r²SCAN gives zirconium zinc nitride (Zr₂ZnN) (R3̄m) a bulk resistivity at room temperature of 39 uOhm cm.

r2SCAN+D3(BJ)-ATM gives 3R-CuLaO₂ a mean clamped-ion dielectric constant of 4.571, a long-wavelength refractive index n∞ averaged over polarisation directions of 2.138 and a birefringence Δn (ne − no) of -0.138.

r²SCAN predicts that scandium indium nitride (Sc₂InN₃) (I4/mmm) (at 20 GPa) has a change in cell volume of -7.966 %.

rVV10 gives beta-KrF2 (P42/mnm) (at 2 GPa) a mean atomic volume of 18 Å3/atom.

optPBE-vdW gives Tl₃Sr₂BaS₃Cl₃ (Cm) (-1% biaxial strain in the (001) plane) a computed lowest direct bandgap of 2.774 eV.

Hartree-Fock gives lutetium niobium oxide (LuNbO₄) (Pban) (remark: without LO-TO splitting) a highest-frequency Γ mode without LO–TO splitting of 876 cm⁻¹.

r2SCAN+SOC gives the Co-Ru-Au compound CoRuAu₂ (I4̄m2) (on the lattice of RuRhAu2) a D(E) averaged from about 0.2 eV below to about 0.2 eV above EF of 0.677 states/eV per atom, a maximum local spin moment of 2.177 Bohr magnetons and a highest atom-resolved orbital moment mL in absolute value of 0.070 Bohr magnetons.

MACE-MPA-0 (machine-learned potential) gives Zn₂Ru₆SiGe₃ (I4mm) a mean atomic volume of 14 Å3/atom.

PBEsol predicts that Ag₂Ba₂S₂Se (C2/m) (+3% biaxial strain in the (001) plane) has an E_strain of 14.26 meV/atom and an average in-plane stress (tensile positive) of 2.672 GPa.

HSE06 gives PbSi₇C₂Ge₆ (Imm2) (+1.6% uniaxial strain along [001], other dimensions held) a D(E) averaged from about 0.4 eV below to about 0.4 eV above EF of 0.152 states/eV per atom.

PBEsol predicts that ZrNi2Hg3 (P6/mmm) has a mean atomic volume of 18 Å3/atom.

Experimentally, TiSr2O4 (I4/mmm) has a band gap of 3.5 eV (powder, UV-Vis against BaSO4). DSH gives K2NiF4-type TiSr₂O₄ a computed VBM–CBM gap of 4.7 eV.

r²SCAN gives strontium nickel ruthenium germanide (SrNiRuGe₂) (I4̄m2) (+1.5% biaxial strain in the (001) plane) a computed VBM–CBM gap of 0.0 eV.

GFN1-xTB (tight binding) gives AlGa₃NAs₃ (Pm) (+1% biaxial strain in the (001) plane) a mean atomic volume of 21 Å3/atom.

GW (G0W0 from r2SCAN) gives Li2HgSnSeTe3 (Cm) (+2.4% uniaxial strain along [010]) a computed VBM–CBM gap of 1.4 eV.

HSE06 gives the La-Cd compound La₃Cd₂ (I4/mmm) a ΔEf of -0.3 eV atom⁻¹.

LDA gives the Sc-Co-Ag compound Sc₂CoAg (P4/mmm) (at 1.5 GPa) a D(E) averaged from about 0.2 eV below to about 0.2 eV above EF of 0.783 states/eV per atom, an average electron speed at the Fermi level of 3.759 10⁵ m/s, a spin polarisation near the Fermi level of -1.48 % and a maximum local spin moment of 0.312 Bohr magnetons.

HSE06 predicts that Fe₂CdSiP (I4mm) (remark: without LO-TO splitting) has a highest-frequency Γ mode without LO–TO splitting of 444 cm⁻¹.

LDA predicts that Ti2CrH2 (I4/mmm) has a mean atomic volume of 9 Å3/atom.

Stillinger-Weber (force field) predicts that Hg₅SSe₄ (I4̄m2) has a softest optical mode frequency at q = 0 (negative if unstable) of 35.99 cm⁻¹.

r²SCAN predicts that ZrHfFe₂Mn₂Si₄ (C222) has a D(E) averaged from about 0.4 eV below to about 0.4 eV above EF of 0.422 states/eV per atom, a spin polarisation near the Fermi level of 17.41 % and a maximum local spin moment of 2.821 Bohr magnetons.

PBEsol predicts that Ga₃InP₂Sb₂ (Pm) (-4.5% uniaxial strain along [100]) (remark: without LO-TO splitting) has a highest-frequency Γ mode without LO–TO splitting of 356 cm⁻¹.

PET-OMat-S (machine-learned potential) predicts that GaAlIn₂B₂As₆ (P1) has an elastic-constant Debye temperature TD of 338.0 K.

r²SCAN predicts that lead indium oxide (Pb₃InO) (Pm3̄m) (remark: without LO-TO splitting) has a highest-frequency Γ mode without LO–TO splitting of 69 cm⁻¹.

PBEsol gives CdGeAsSb (Cc) (-1% biaxial strain in the (100) plane) a mean atomic volume of 27 Å3/atom.

PET-OMat-S (machine-learned potential) gives MoMn2Pt (P4/mmm) a ΔEf of -0.2 eV atom⁻¹.

r²SCAN predicts that cubic TaKO₃ (started as Pm-3m) (remark: doubtful: two programs disagree under PBEsol) has a softest optical mode frequency at q = 0 (negative if unstable) of -26.54 cm⁻¹.

SevenNet-0 (machine-learned potential) predicts that MnRh2Al3 (P4/mmm) has a softest optical mode frequency at q = 0 (negative if unstable) of 101.4 cm⁻¹.

HSEsol predicts that LuPt2Si2 (I4/mmm) has a D(E) averaged from about 0.2 eV below to about 0.2 eV above EF of 0.433 states/eV per atom.

PBEsol gives Cu9SnRh2 (Immm) a ΔEf of 0.0 eV atom⁻¹.

HSE06 gives nickel tin nitride (Ni₃SnN) (Pm3̄m) (+3% biaxial strain in the (111) plane) a mean atomic volume of 12 Å3/atom.

PBEsol predicts that TaNb2MoP4 (P3m1) (remark: without LO-TO splitting) has a highest-frequency Γ mode without LO–TO splitting of 423 cm⁻¹.